α-cristobalite gallium phosphate
functional: M06-HF
computed direct band gap: 14.07 eV
measured: GaPO4 (P3121): band gap = 7.1 eV

trigonal Zn2Cd4SeTe5 in P3m1, (0001) plane strained biaxially by -1.5%
functional: PBEsol
computed direct band gap: 0.433 eV

rhombohedral MgCaSe2 in R3m
functional: WC
computed direct band gap: 2.471 eV

rhombohedral hafnium disulfide in R-3m, -0.5% uniaxial strain parallel to [0001]
functional: PBE0
computed direct band gap: 3.728 eV